| Compound | Symmetry | Case | Functional | Result | observed |
|---|---|---|---|---|---|
| RbMgP | P4/nmm | - | DFT (PBE) | net spin moment 0.00 Bohr magnetons per atom | - |
| NaCr2O4 | Fd-3m | - | r2SCAN meta-GGA | net spin moment 0.71 Bohr magnetons per atom | - |
| V4KC2O3 | P63/mmc | - | r2SCAN meta-GGA | volume per atom 10.1 Å³/atom | - |
| half-Heusler BiMgLi | - | - | r²SCAN+rVV10 | volume per atom 25.5 Å³/atom | - |
| CrSrRaSbO6 | F-43m | - | r2SCAN meta-GGA | volume per atom 13.0 Å³/atom | - |
| PbBiO2Br (lead bismuth oxybromide) | Cmcm | - | r2SCAN meta-GGA | enthalpy of formation -1.34 eV/atom | - |
| Ba3GaS4Cl | Pnma | - | r2SCAN meta-GGA | r2SCAN electronic dielectric constant 4.51 | - |
| Ta2SiB2 | P4/mbm | - | DFT (PBE) | enthalpy of formation -0.37 eV/atom | - |
| strontium calcium chloride (SrCa2Cl6) | Immm | - | r²SCAN+rVV10 | calculated hydrostatic band-gap deformation potential (∂E_g/∂ ln V) 0.77 eV; pressure coefficient of the energy gap (dE_g/dp) -17.8 meV per GPa; calculated volume deformation potential of the minimum direct band gap 0.77 eV | - |
| orthorhombic yttrium orthoferrite | Pnma | - | r²SCAN+U | bulk modulus B_0 193 GPa | - |
| Mg5Ag | P-62m | no spin | r2SCAN meta-GGA | crystallographic density D_x 3.04 g cm⁻³; cohesive energy 1.95 eV/atom; D(E_F) 0.28 per eV per atom | - |
| nickel iron chromium oxide (NiFeCrO4) | Imma | - | r²SCAN+U | crystallographic density D_x 5.33 g cm⁻³ | - |
| B2 hafnium nitride | - | - | r2SCAN meta-GGA | volume per atom 11.0 Å³/atom | HfN (Fm-3m): volume = 11.53 Å³/atom (diffraction) |
| cesium silver manganese chloride (Cs2AgMnCl6) | I4/mmm | - | DFT (PBE) | maximum on-site magnetic moment 3.55 μB; saturation magnetization 0.16 T; magnetic energy difference ΔE = E_other − E_FM (lowest-energy other order) 12 meV per magnetic atom | - |
| Ba2CaB6O12 | R-3 | - | r2SCAN meta-GGA | volume per atom 12.5 Å³/atom | volume = 12.48 Å³/atom (diffraction) |
| VO | Pmmn | - | HSE06 hybrid DFT | net spin moment 0.00 Bohr magnetons per atom | - |